DFT results

With rev-vdW-DF2, we obtain for 1T-GeI2 a volume of 36 Å³/atom. Experimentally, GeI2 (P-6m2) has a volume of 32.94 Å³/atom (diffraction).
With PBE against the same mixture, we obtain for the yttrium rhodium platinum silicide Y2Rh3PtSi4 in No. 72 (compare: mixture) a ΔE_PBE vs. competing-phase mixture of 20 meV/atom.
With DFT-r2SCAN, we obtain for LaMgRh3Si in P-6m2 a calculated energy band gap of 0.0 eV.
Calculations on BaReO3N in P41 with DFT-HSE06 yield a calculated min. direct gap of 4.48 eV, a calculated E_g^SOC of 4.37 eV and a crystallographic density D_x of 5.49 g cm⁻³.